[r2SCAN+rVV10] Al₂GeN₄Zn [Pc]: calculated band gap = 3.4 eV
[HSE06] KLi₂P [Pmmn]: calculated band gap = 1.7 eV
[r2SCAN+rVV10] PbSe2 [I4/mcm]: calculated band gap = 0.0 eV
[r2SCAN+rVV10] BrClLa [P4/nmm]: calculated band gap = 0.0 eV
[r2SCAN+rVV10] PdPt₃S₄ [Cmmm]: calculated band gap = 0.5 eV
[HSE06] F₃LiN₂Sr₄ [C2/m]: calculated band gap = 2.5 eV
[HSE06] BiBr₆Rb₃ [P4₂/m]: calculated band gap = 4.2 eV
[r2SCAN] Zr2Ga3 [Fdd2]: calculated band gap = 0.0 eV
[r2SCAN] Os₄Sb₁₂Y [Im3̄]: calculated band gap = 0.0 eV
[HSE06+D3] ClGaTe [P3m1]: calculated band gap = 2.7 eV
[HSE06] O₅Ti₂Tl₂ [C2/m]: calculated band gap = 3.3 eV
[HSE06] germanium selenide [Pnma]: calculated band gap = 1.3 eV; vs experiment: GeSe (orthorhombic, Pnma): band gap = 1.14 eV (single crystal)
[HSE06] bismuth zinc titanate [R3]: calculated band gap = 4.2 eV
[r2SCAN] ferroelectric orthorhombic zirconia: calculated band gap = 4.4 eV; vs experiment: ZrO2 (phase not stated): band gap = 5.8 eV
[HSE06] barium metasilicate [Cmc2₁]: calculated band gap = 5.8 eV
[r2SCAN] OsTaTcZr [F4̄3m]: calculated band gap = 0.0 eV